First-principles data

crystal & space group & system & method & remark & result & experimental value \\
\hline
LiBSe$_{2}$ & #156 & fixed LiBS$_{2}$ cell & PBE+D3(BJ) & - & electronic DOS in a window of about ±0.2 eV centered on the Fermi energy 0.154 states/eV per atom; ⟨v$_{F}$⟩ 2.952 10⁵ m/s & - \\
WHfS$_{2}$Se$_{2}$ & #156 & - & PET-MAD-S 1.6 (machine-learned potential) & doubtful: it includes the strain energy of another functional's geometry & formation energy -1.03 eV atom⁻¹ & - \\
Au$_{2}$Sn$_{5}$ & #139 & external pressure of 8 GPa & GGA-PBE & - & electronic DOS in a window of about ±0.2 eV centered on the Fermi energy 0.480 states/eV per atom & - \\
NbW$_{5}$ & #65 & external pressure of 3 GPa & GGA-PBE & - & electronic DOS in a window of about ±0.2 eV centered on the Fermi energy 0.412 states/eV per atom & - \\
InGaAlP3 & Imm2 & - & GGA-PBE & - & calculated band gap 1.36 eV & - \\
NaLiTa$_{2}$O$_{6}$ & #155 & - & GGA-PBEsol & - & atomic volume 11.3 Å³ per atom & - \\
CdCoF$_{4}$ & #65 & - & PET-OMat-S (machine-learned potential) & - & G$_{H}$ 26.99 GPa; isotropic Young's modulus in the Voigt–Reuss–Hill (VRH) scheme 73.35 GPa & - \\
Fe$_{2}$PO$_{5}$ & #74 & - & HSE & - & net spin moment 0.00 μB/atom & - \\
Au2ZnGeS4 & I-42m, no. 121 & - & GGA-PBEsol & - & formation energy -0.23 eV atom⁻¹ & - \\
ordered Hf$_{0.5}$Ti$_{0.5}$N & #187 & - & PET-OMAD-S (machine-learned potential) & - & second-order elastic constant C$_{44}$ 119.9 GPa; VRH Poisson's ratio 0.246; polycrystalline longitudinal elastic wave velocity v$_{l}$ 6.573 km/s; S-wave velocity of the polycrystalline material 3.817 km/s; Debye temperature from elastic constants 578.7 K & - \\
Cd$_{4}$P$_{2}$Se & #187 & - & DFT-LDA & - & atomic volume 26.5 Å³ per atom & - \\
PbSi$_{5}$N$_{8}$ & #216 & - & PBE+rVV10L & - & m$_{h}$* (harmonic average over directions) 0.999 m₀ & - \\
MnFeRh$_{2}$ & #123 & - & GGA-PBEsol & - & electronic DOS in a window of about ±0.4 eV centered on the Fermi energy 0.910 states/eV per atom; max. atomic spin moment m$_{s}$ 3.289 Bohr magnetons & - \\
PdSn & Pnma & - & LDA+SOC & - & electronic DOS in a window of about ±0.2 eV centered on the Fermi energy 0.249 states/eV per atom & - \\
antifluorite K$_{2}$Se & - & - & DFT-LDA & - & calculated minimum direct energy gap 2.102 eV & - \\
GaTaO$_{4}$ & #36 & ε$_{biax}$ = +1% in the (010) plane & GLLB-SC & - & calculated band gap 4.51 eV & unstrained GaTaO4 (P2/c): band gap = 4.61 eV (powder, diffuse reflectance) \\
SrPbO2 & P4/mmm & - & r²SCAN & - & m$_{h}$* (harmonic average over directions) 0.125 m₀ & - \\
ordered Sn$_{0.125}$Ge$_{0.125}$Si$_{0.75}$ & #111 & - & PBE0@PBE & - & calculated band gap 1.26 eV & - \\
CdNi2Br6 & - & sheet & DFT-LDA & - & net spin moment 0.44 μB/atom & - \\
Cd$_{3}$Zn$_{2}$S$_{3}$Se$_{2}$ & #8 & [001] axis strained uniaxially by +0.75% & r²SCAN & - & calculated minimum direct energy gap 1.489 eV & - \\
Sr$_{2}$ZrPbO$_{6}$ & #38 & fixed Sr$_{2}$ZrTiO$_{6}$ cell & GGA-PBEsol & - & calculated minimum direct energy gap 2.327 eV & - \\
Ge$_{2}$Sb$_{2}$SeTe$_{4}$ & #8 & - & r²SCAN & doubtful: the gap is so narrow that the bands may be inverted & m$_{h}$* (harmonic average over directions) 0.131 m₀ & - \\
K$_{2}$TaNbO$_{6}$ & #123 & - & GGA-PBEsol & - & density ρ 5.872 g cm⁻³; mean nearest-neighbor separation 2.158 Å; unit-cell parameter a 5.638 Å; lattice parameter c 3.986 Å; ⟨d⟩ from the K site to its 4 NNs 2.819 Å & - \\
NbOCl$_{3}$ & #113 & [100] axis strained uniaxially by +3.6% & rev-vdW-DF2 & - & atomic volume 23.2 Å³ per atom & unstrained NbOCl3 (P-421m): volume = 23.43 Å³/atom (diffraction) \\